Compound & Space group & System & Method & Remark & Result & observed \\
\hline
RuTi$_{3}$ & Fm$\bar{3}$m, #225 & - & BEEF-vdW & - & mean atomic volume 15.8 A^3/atom & - \\
Co$_{2}$La$_{2}$Mg & Cmmm, #65 & +2.4% [001] uniaxial strain & WC & - & net magnetization 0.27 Bohr magnetons per atom & - \\
C$_{6}$H$_{9}$BrN$_{2}$S$_{2}$ & C2/c, #15 & - & TASK & - & calculated energy gap 2.83 eV & - \\
AlIn$_{4}$P$_{3}$Sb$_{2}$ & Imm2, #44 & - & DFT-r2SCAN & - & harmonic average of the effective mass of holes over crystal directions 0.121 m_e & - \\
PdK$_{2}$Se$_{2}$ & Cmc2$_{1}$, #36 & - & DFT-r2SCAN & - & threshold energy for strong absorption (10 per micrometer) 2.000 eV; refractive index n (λ = 589 nm) 3.583; refractive index n (λ = 193 nm) 1.602; extinction coefficient k at 193 nm 0.977 & - \\
W$_{2}$MoTa & Fm$\bar{3}$m, #225 & - & HSEsol & - & electronic DOS in a window of about ±0.2 eV centered on the Fermi energy 0.309 states/eV per atom & - \\
InTi$_{2}$ScN & P4/mmm, #123 & - & BEEF-vdW & - & mean atomic volume 15.9 A^3/atom & - \\
MnNa$_{2}$S$_{2}$ & Ibam, #72 & using the Na$_{2}$CoS$_{2}$ cell parameters & PET-OMat-S (machine-learned potential) & - & Voigt–Reuss–Hill shear modulus 13.83 GPa; VRH-averaged elastic modulus E 35.47 GPa; Hill-averaged Poisson ratio 0.283; longitudinal acoustic velocity (polycrystalline average) 4.069 km s⁻¹; aggregate shear-wave velocity V$_{S}$ 2.240 km s⁻¹; Debye temperature from elastic wave velocities 274.3 K & - \\
C4H3F2N & Pbca & at 1 GPa & r²SCAN+D3(BJ) & - & m$_{e}$* 0.64 m_e & - \\
FeRh2Al3 & P4/mmm & +1.8% shear strain between [100] and [001] & rSCAN & - & electronic DOS in a window of about ±0.2 eV centered on the Fermi energy 0.362 states/eV per atom & - \\
Cu$_{4}$NiS$_{5}$ & I$\bar{4}$, #82 & - & DFT-HSE06 & doubtful: it includes the strain energy of another functional's geometry & ΔH$_{f}$ -0.11 eV atom⁻¹ & - \\
Zn$_{2}$CdMg$_{3}$Se$_{6}$ & Cm, #8 & - & DFT-HSE06 & - & mean atomic volume 25.6 A^3/atom & - \\
TiPt2S5Se & P3m1 & -1% biaxial strain in the (0001) plane & rev-vdW-DF2 & - & electronic DOS in a window of about ±0.2 eV centered on the Fermi energy 0.139 states/eV per atom; E$_{strained}$ − E$_{unstrained}$ 1.977 meV/atom; ⟨σ$_{∥}$⟩ (tension positive) -1.730 GPa & - \\
Mn$_{2}$SrBa$_{3}$O$_{6}$ & C2, #5 & - & DFT-PBEsol & - & net magnetization 0.55 Bohr magnetons per atom & - \\
Mg$_{3}$TeSe$_{2}$ & Immm, #71 & (010) in-plane biaxial strain of -2% & DFT-HSE06 & - & calculated direct band gap 1.669 eV; harmonic average of the effective mass of holes over crystal directions 0.420 m_e; E$_{strained}$ − E$_{unstrained}$ 7.785 meV/atom; ⟨σ$_{∥}$⟩ (tension positive) -2.914 GPa & - \\
Nb7Ru & Im-3m & +4.5% uniaxial strain along [001], other dimensions held & DFT-HSE06 & - & electronic DOS in a window of about ±0.2 eV centered on the Fermi energy 0.942 states/eV per atom; E$_{strained}$ − E$_{unstrained}$ 29.53 meV/atom; uniaxial stress σ (positive in tension) 12.23 GPa & - \\
HfFe4Zr & F-43m & +2% uniaxial strain along [001], other dimensions held & r²SCAN+rVV10 & - & net magnetization 1.21 Bohr magnetons per atom & - \\
Mn$_{3}$Ba$_{2}$Sb$_{2}$O$_{2}$ & I4/mmm, #139 & - & PET-OMat-S (machine-learned potential) & doubtful: it relaxed to a cell whose proportions differ from the given one's by over 8% & mean atomic volume 23.6 A^3/atom & - \\
Cu$_{3}$Pt$_{2}$Co & Pmmm, #47 & (001) in-plane biaxial strain of +1.5% & DFT (LDA) & doubtful & MCA energy (positive for easy-axis anisotropy) 0.100 meV/atom & - \\
HgCd$_{2}$MgTe$_{4}$ & P3m1, #156 & P3m1 atomic arrangement with 40% mixed pairs & DFT (LDA) & - & mean atomic volume 33.3 A^3/atom & - \\
TaCoSi & F-43m & - & DFT (LDA) & - & m$_{e}$* 1.45 m_e & - \\
Na3SbTe4 & I-43m & - & DFT-PBEsol & - & ΔH$_{f}$ -0.48 eV atom⁻¹ & - \\
Be$_{3}$Hg$_{2}$Se$_{3}$Te$_{2}$ & Cm, #8 & +2% strain along the [010] axis, no transverse cell relaxation & SevenNet-0 (machine-learned potential) & - & E$_{strained}$ − E$_{unstrained}$ 2.232 meV/atom; uniaxial stress σ (positive in tension) 1.450 GPa & - \\
CuPd & Pnma, #62 & - & DFT-r2SCAN & - & mean atomic volume 13.3 A^3/atom & CuPd (Pm-3m): volume 13.34 Å³/atom (diffraction) \\